DFT results

1. ordered CdSe0.5Te0.5 (R3m), P_Te defect, with 14.3% phosphorus: r2SCAN+D4 calculated largest energy gap near the Fermi level 0.674 eV, calculated E_gap (HOMO-LUMO) 0.000 eV
2. ordered W0.5Mo0.5O3 (P4mm), Ta_W defect, on 1 of 4 sublattice sites: LAK calculated largest energy gap near the Fermi level 0.991 eV, calculated E_gap (HOMO-LUMO) 0.000 eV
3. ordered MoSSe0.5Te0.5, 2D sheet: DFT (LDA) calculated largest energy gap near the Fermi level 1.399 eV, calculated E_gap (HOMO-LUMO) 1.399 eV
4. ordered Hf0.5Zr0.25Ti0.25O2 (I-42m): PBE0 calculated largest energy gap near the Fermi level 5.770 eV, calculated E_gap (HOMO-LUMO) 5.770 eV
5. KBBF (Be2KBO3F2), Si_B defect, on 1 of 4 sublattice sites: HSE06@PBE calculated largest energy gap near the Fermi level 3.056 eV, calculated E_gap (HOMO-LUMO) 3.014 eV, total spin magnetic moment of the cell 1 μ_B, maximum local spin moment 0.264 μ_B; vs experimental value: undoped Be2KBO3F2 (R32): optical gap = 9.7 eV (7 K, lowest)
6. sodium chromate(VI) (Cmcm), neutral Li_i defect, 28-atom simulation cell: r2SCAN+rVV10 calculated largest energy gap near the Fermi level 2.676 eV, calculated E_gap (HOMO-LUMO) 0.111 eV
7. ordered Si0.5Ge0.5 (P3m1), Sn_Ge defect (site 2 of 6), on 1 of 18 sublattice sites: DFT (LDA) calculated largest energy gap near the Fermi level 0.217 eV, calculated E_gap (HOMO-LUMO) 0.217 eV; vs experimental value: Si0.5Ge0.5 (alloy, amorphous): optical gap = 1.45 eV (film, hydrogenated a-Si,Ge:H, about 50 at.% Ge, glow discharge, Tauc plot)
8. Pb3Se2Te (C2/m), Ga_Pb defect (site 2 of 2), on 1 of 15 sublattice sites: DFT-HSE06 calculated largest energy gap near the Fermi level 0.520 eV, calculated E_gap (HOMO-LUMO) 0.230 eV, total spin magnetic moment of the cell 1 μ_B, maximum local spin moment 0.203 μ_B
9. Ti2ZrPb3O9 (Cmm2), neutral Zr_Ti defect, 30-atom simulation cell: optB86b-vdW calculated largest energy gap near the Fermi level 2.352 eV, calculated E_gap (HOMO-LUMO) 2.352 eV
10. bixbyite diindium trioxide: mBJ calculated largest energy gap near the Fermi level 2.838 eV, calculated E_gap (HOMO-LUMO) 2.838 eV; vs experimental value: band gap = 2.95 eV (ceramic, diffuse reflectance)
11. ordered GaTe0.5Se0.5 (P6_3mc): PBE+D3(BJ) calculated largest energy gap near the Fermi level 0.415 eV, calculated E_gap (HOMO-LUMO) 0.415 eV; vs experimental value: GaTe0.5Se0.5 (alloy, monoclinic, C2/m): band gap = 1.8 eV (nanostructure, photoluminescence)
12. ordered ZrGe0.5Si0.5O4 (I-4): PBE0@PBE calculated largest energy gap near the Fermi level 7.106 eV, calculated E_gap (HOMO-LUMO) 7.106 eV